Computed values

Q: What does DFT-LDA give for ordered W0.5Mo0.5Ge0.5Si1.5 [P4mm, No. 99] (+2% isotropic strain within the (001) plane)?
A: The DOS within ~0.2 eV of EF is 0.110 states/eV per atom, the strain energy is 16.23 meV/atom and the average of the two in-plane principal stresses (tension taken as positive) is 9.302 GPa.

Task: estimate the DFT (r2SCAN) result for N3Ti2Zr [Immm, No. 71] (-1% isotropic strain within the (001) plane).
Answer: DOS within ~0.2 eV of EF 0.407 states/eV per atom, strain energy 3.952 meV/atom and average of the two in-plane principal stresses (tension taken as positive) -5.854 GPa

Q: What does DFT (r2SCAN) give for C2MoSi [P3m1, No. 156] (at 8 GPa)?
A: The DOS within ~0.2 eV of EF is 0.420 states/eV per atom.

Experimentally, Sn (I41/amd) has a Poisson's ratio of 0.36. Experimentally, Sn (tetragonal, I41/amd) has a shear modulus of 20.38 GPa (polycrystal). Experimentally, Sn (β, I41/amd) has a Young's modulus of 50 GPa (298 K).
Task: estimate the DFT (r2SCAN) result for bct tin [I4/mmm, No. 139] (optimized from an Immm cell).
Answer: DOS within ~0.2 eV of EF 0.504 states/eV per atom, avg. Fermi velocity vF 16.01 10⁵ m/s, polycrystalline shear modulus in the Voigt-Reuss-Hill approximation 11.57 GPa, Hill-averaged Young's modulus 32.25 GPa, energy relative to the β-Sn phase 101.4 meV/atom and VRH Poisson's ratio 0.394